First-principles data

Q: What does r²SCAN+rVV10 give for the potassium lanthanum silver telluride KLaAg$_2$Te$_4$ (I4mm, No. 107)?
A: The cell volume per atom is 29.3 Å³ per atom.

Q: What does r²SCAN give for BaMg2F6 (Fm-3m)?
A: The cell volume per atom is 13.9 Å³ per atom.

Q: What does GGA-PBE give for cesium tetraiodoaluminate (CsAlI$_4$) (I4$_1$/a, No. 88)?
A: The cell volume per atom is 53.7 Å³ per atom.

Measurements on LiBeAs (P4/nmm) find a volume of 14.57 Å³/atom (diffraction).
Q: What does HSE give for the lithium beryllium arsenide LiBeAs (P4/nmm, No. 129)?
A: The cell volume per atom is 14.3 Å³ per atom.

Q: What does HSE give for the actinium niobium oxide AcNbO$_4$ (I4$_1$/a, No. 88)?
A: The cell volume per atom is 15.2 Å³ per atom.

Task: estimate the r²SCAN+rVV10 result for the sodium nickel sulfide Na$_2$NiS$_2$ (Ibam, No. 72).
Answer: cell volume per atom 19.5 Å³ per atom

Task: estimate the r²SCAN+U result for FeVSb2O8 (Imm2).
Answer: cell volume per atom 11.1 Å³ per atom

Task: estimate the GGA-PBEsol result for LiMgF3 (Pnma).
Answer: cell volume per atom 9.9 Å³ per atom

Q: What does r²SCAN give for the potassium strontium chromium oxide K$_2$SrCr$_2$O$_8$ (R$\bar{3}$m, No. 166)?
A: The cell volume per atom is 14.9 Å³ per atom.

As measured, HfPtSn (F-43m) has a volume of 20.94 Å³/atom (diffraction).
Task: estimate the r²SCAN+rVV10 result for HfPtSn (F-43m).
Answer: cell volume per atom 21.1 Å³ per atom

Q: What does r²SCAN give for the manganese iron cobalt silicide Mn$_4$Fe$_5$Co$_6$Si$_5$ (I$\bar{4}$, No. 82)?
A: The cell volume per atom is 10.8 Å³ per atom.

Measurements on BaCdO2 (Pnma) find a volume of 16.86 Å³/atom (diffraction).
Task: estimate the r²SCANh result for the barium cadmium oxide BaCdO$_2$ (Pnma, No. 62).
Answer: cell volume per atom 16.8 Å³ per atom